First-principles data

## LiPN$_2$ (I$\bar{4}$2d)
r2SCAN results
r2SCAN Boltzmann-transport lattice thermal conductivity κ$_l$ along the best-conducting direction at 300 K: 46.88 W m⁻¹ K⁻¹

## Ho$_2$Hg (Pnma)
rev-vdW-DF2 results
remark: 4f moments left out
net magnetic moment μ: 0.0 μB/atom

## YAgO$_2$ (P6$_3$/mmc)
r2SCAN results
ΔH$_f$: -2.5 eV atom⁻¹

## Ca$_2$Au$_3$In$_5$ (Cmc2$_1$), (110) face
r²SCAN+rVV10 results
surface energy: 1.0 J/m²

## Ti$_5$VC$_3$ (C2/m), (132) face
r2SCAN results
work function φ: 4.0 eV

## CaMgZnP2 (P3m1), (10-11) surface
r²SCAN+rVV10 results
surface energy: 0.7 J/m²

## chalcopyrite copper aluminium disulphide
HSE06 results
calculated band gap: 3.1 eV
experiment: band gap = 3.49 eV (300 K, optical)

## BaLa$_2$ZnO$_5$ (I4/mcm)
G0W0 with spin-orbit coupling results
calculated band gap: 5.3 eV
experiment: optical gap = 4.7 eV (roughly, from a Tauc plot for an indirect gap, at an unstated temperature, by diffuse reflectance, on a powder)

## Ca$_3$Al$_2$O$_6$ (C3A) (R$\bar{3}$m)
HSE06 results
calculated band gap: 4.7 eV

## YZnPO (R$\bar{3}$m), (0001) face
r2SCAN results
ionization potential: 4.4 eV

## La3Bi2Se (P-3m1)
Eliashberg theory (on r²SCAN's linear response, with PBEsol's spin-orbit correction) results
Sommerfeld constant from r2SCAN with any spin-orbit coupling correction included: 7.15 mJ/(mol K²)
r2SCAN superconducting critical temperature from the anisotropic Eliashberg equations with any spin–orbit coupling (SOC) correction applied: 0.0 K
electron-phonon coupling strength: 0.29
isotropic Eliashberg T$_c$ (r2SCAN, SOC-corrected where applicable): 0.0 K
λ$_{ep}$⟨(ħω)²⟩ in r²SCAN, including any correction for spin–orbit coupling: 43 meV²
logarithmic average phonon frequency ω$_{log}$: 11.2 meV

## GaAlN2 (Pna21)
HSE06 results
calculated minimum direct energy gap: 4.40 eV
calculated fundamental gap including spin–orbit effects: 4.40 eV

## CuTa2O6 (P42/mnm)
r2SCAN results
ΔH$_f$: -2.5 eV atom⁻¹

## Y$_3$AlSe$_6$ (Cmc2$_1$)
r²SCAN+rVV10 results
ΔH$_f$: -1.9 eV atom⁻¹

## Zr5Pb3Si (P63/mcm)
r2SCAN results
compression modulus: 109 GPa

## C40 titanium disilicide (P6$_2$22), (11$\bar{2}$1) face
r2SCAN results
surface energy: 1.8 J/m²